First-principles data

Task: estimate the HSE06@PBE result for MoSeTe [P-3m1].
Answer: calculated bandgap energy 0.90 eV

Q: What does GGA-PBE give for a (010)-oriented orthorhombic ZnSiN2 surface [Pna21, #33] (d_slab = 15.8 Å)?
A: The calculated bandgap energy is 2.52 eV.

Task: estimate the GGA-PBE result for monoclinic indium gallium aluminum nitride (In2GaAlN4) [Pm, #6].
Answer: calculated bandgap energy 0.83 eV

Q: What does PBE0@PBE give for gamma-SnF2?
A: The calculated bandgap energy is 4.79 eV.

Q: What does PW91 give for a sheet of 2H-WS2 [P63/mmc] (3 layers)?
A: The calculated bandgap energy is 1.23 eV.
In experiments on WS2 (2H, P63/mmc), the optical gap is 1.99 eV (monolayer, film, photoluminescence).

Task: estimate the GGA-PBEsol result for a (110) surface slab of titanium iron antimonide (TiFeSb) (≈8-Å-thick layer).
Answer: calculated bandgap energy 0.00 eV

Task: estimate the LDA result for a (10-10)-oriented surface of trigonal tin germanide (SnGe3) [P-3m1, #164] (d_slab = 10.8 Å, hydrogen termination).
Answer: calculated bandgap energy 0.29 eV

Task: estimate the HSE06@PBE result for MgZnSiO4 [C2/m].
Answer: calculated bandgap energy 5.32 eV

Q: What does HSE06@PBE give for a (110)-oriented rock-salt LiCl surface (d_slab = 20.0 Å)?
A: The calculated bandgap energy is 6.43 eV.
Experiment gives bulk LiCl (NaCl structure, Fm-3m) a band gap of 9.4 eV.

Q: What does LDA give for the (11-20) surface of GaBN2 [P3m1] (8.6 Å film)?
A: The calculated bandgap energy is 2.16 eV.

Task: estimate the HSE06@PBE result for Cd6TeS3Se2 [Cm].
Answer: calculated bandgap energy 1.20 eV

Task: estimate the HSE06@PBE result for a nanosheet of rhombohedral In1 S1 Se2 Y1 [R3m, #160] (number of layers: 2).
Answer: calculated bandgap energy 1.59 eV

Task: estimate the HSE06@PBE result for orthorhombic cesium yttrium cadmium selenide (CsYCdSe3) [Cmcm, #63].
Answer: calculated bandgap energy 2.95 eV
In the lab, it shows an optical gap of 2.54 eV (for light along the 11.1 Å axis, at an unstated temperature, by optical absorption, on a single crystal).

Q: What does GGA-PBEsol give for the (110) surface of Ti2Ag [I4/mmm] (10.4 Å film)?
A: The calculated bandgap energy is 0.00 eV.

Q: What does WC give for the (11-20) surface of Sn4GeSeTe4 [R3m] (4.3 Å film)?
A: The calculated bandgap energy is 0.95 eV.

Q: What does HSE06@PBE give for tetragonal ZrO2?
A: The calculated bandgap energy is 6.09 eV.
Measurements on it find a band gap of 5.8 eV (tetragonal).